Calculated properties

Task: estimate the r2SCAN+rVV10 result for Ag3In2(PO4)3 [C2/c].
Answer: K0 103 GPa

Q: What does r2SCAN meta-GGA give for NaYZn(SO4)3 [R3c]?
A: The K0 is 62 GPa.

Q: What does r2SCAN+rVV10 give for OsTeSe [P213]?
A: The K0 is 157 GPa.

Task: estimate the r2SCAN meta-GGA result for NiAs-type cobalt monoarsenide.
Answer: K0 146 GPa
In experiments on CoAs (MnP-type orthorhombic, Pnma), the bulk modulus is 123 GPa (high-pressure diffraction).